PBEsol+DMFT predicts that B4Co2Mo [Immm] has a computed energy gap of 0.00 eV.
r2SCAN predicts that ScAl3N4 [P3m1] (+0.5% biaxial strain in the (0001) plane) has a computed smallest direct gap of 3.410 eV.
LDA predicts that YAuOS [Cmme] has an atomic volume of 16.7 Å³/atom.
r2SCAN predicts that As4Ga3In2Sb [R3m] has an atomic volume of 26.3 Å³/atom.
HSE12 predicts that AlN6Sc2Y3 [P4/mmm] has an elastic stiffness constant C33 of 375.7 GPa, an elastic stiffness constant C44 of 158.5 GPa, a Poisson's ratio (Voigt–Reuss–Hill average) of 0.197, a longitudinal sound speed in the polycrystalline material of 8.707 km/s, an isotropic aggregate VS of 5.349 km/s and a Debye temperature ΘD from the average sound velocity of 754.4 K.
PBEsol gives SnTaV2 [Cmcm] a lowest zone-center optical phonon frequency (negative if imaginary) of 89.09 cm-1.
GLLB-SC gives CdP2 [I4122] a computed energy gap of 1.12 eV. In experiments on CdP2 (phase not stated), the band gap is 1.93 eV (approximate).
HSE06 predicts that Ag3As11 [Cm] has a computed smallest direct gap of 1.223 eV.
r2SCAN predicts that Al2GaInN4 [Amm2] (remark: without LO-TO splitting) has a highest phonon wavenumber at q = 0 (without LO–TO splitting) of 736 cm-1.
PBEsol predicts that zinc-blende HgS (+3% biaxial (001) strain at constant perpendicular cell length) (remark: without LO-TO splitting) has a highest phonon wavenumber at q = 0 (without LO–TO splitting) of 147 cm-1. As measured, HgS (F-43m) has a highest zone-centre phonon of 177 cm⁻¹ (film, optical spectra).
PET-OMat-S (machine-learned potential) gives FeNbO6PbSr [F-43m] (remark: not the ground state) a lowest zone-center optical phonon frequency (negative if imaginary) of -80.00 cm-1.
PET-MAD-S 1.6+D3(BJ) (machine-learned potential) gives KGeSb [P3m1] an enthalpy of formation of -0.36 eV/atom.
rVV10 predicts that TiVS2Se2 [P-3m1] has an enthalpy of formation of -1.04 eV/atom.
CHGNet 0.3.0 (machine-learned potential) gives CuNiSb2 [P-3m1] (-2% biaxial strain parallel to (11-20)) a lowest zone-center optical phonon frequency (negative if imaginary) of 68.88 cm-1.
PBEsol predicts that Pt4Ti3 [I4/mmm] (uniaxial strain ∥ [100]: -0.8%) has a lowest zone-center optical phonon frequency (negative if imaginary) of 64.82 cm-1.
WC predicts that Ba2InZn [P4/mmm] has a mean density of states in a window of roughly ±0.2 eV centred on EF of 0.717 states/eV per atom and an average Fermi velocity of 4.210 10⁵ m/s.
PBEsol predicts that AgCu3Ni2 [P6/mmm] has an elastic stiffness constant C33 of 293.0 GPa, an elastic stiffness constant C44 of 53.52 GPa, a Poisson's ratio (Voigt–Reuss–Hill average) of 0.311, a longitudinal sound speed in the polycrystalline material of 5.189 km/s, an isotropic aggregate VS of 2.717 km/s and a Debye temperature ΘD from the average sound velocity of 387.8 K.
r2SCAN predicts that GaLiSTe [Cc] has a VRH shear modulus G of 18.59 GPa, a modulus of elasticity (Hill average) of 47.84 GPa, a Poisson's ratio (Voigt–Reuss–Hill average) of 0.287, a longitudinal sound speed in the polycrystalline material of 3.952 km/s and an isotropic aggregate VS of 2.162 km/s.
PET-OMat-S+D3(BJ) (machine-learned potential) predicts that AuS2Cl [C2221] has an atomic volume of 24.4 Å³/atom.
rVV10 gives InBPAs [Pmm2] a mean density of states in a window of roughly ±0.2 eV centred on EF of 0.102 states/eV per atom.
PBEsol gives O5SiV2 [I41/amd] (uniaxial strain ∥ [001]: -3%) a net magnetization of 0.44 μB/atom.
HSE06 gives ZrTa2Ge2Si4 [C222] (remark: doubtful: it includes the strain energy of another functional's geometry) an enthalpy of formation of -0.49 eV/atom.
r2SCAN gives Ga4MgPt2Sr [Amm2] a bulk resistivity at room temperature of 26.8 μΩ cm.
PBEsol gives Al3CaFe2 [P4/mmm] (remark: doubtful: it relaxed to a cell whose proportions differ from the given one's by over 8%) an isotropic aggregate VS of 3.942 km/s and a Debye temperature ΘD from the average sound velocity of 528.9 K.
LDA predicts that AcBrGeMg [R-3m] has a computed smallest direct gap of 0.964 eV.
PET-OMat-S (machine-learned potential) predicts that Mg2GaSi [Amm2] has a bulk modulus B of 56 GPa.
PET-OMAD-S (machine-learned potential) gives IrTa [I41/amd] a lowest zone-center optical phonon frequency (negative if imaginary) of 101.5 cm-1.
PBEsol predicts that GeHg2Te4 [I-4] (+1.12% [001]/[100] shear strain) has a lowest zone-center optical phonon frequency (negative if imaginary) of 33.86 cm-1.
r2SCAN predicts that gamma′-Co3Nb has an a of 3.602 Å, a mass density of 9.584 g/cc, a mean nearest-neighbour distance of 2.547 Å and an average nearest-neighbor distance around Co (CN = 12) of 2.547 Å.
PET-MAD-S 1.6 (machine-learned potential) predicts that HfLiNO [P-6m2] has an elastic stiffness constant C44 of 104.7 GPa and a Poisson's ratio (Voigt–Reuss–Hill average) of 0.302.
r2SCAN gives Sr2MgTeO6 [C2/m] an atomic volume of 12.4 Å³/atom.
HSE06 predicts that In6WO12 [R-3] (-3.6% uniaxial strain along [0001]) has a computed energy gap of 3.84 eV.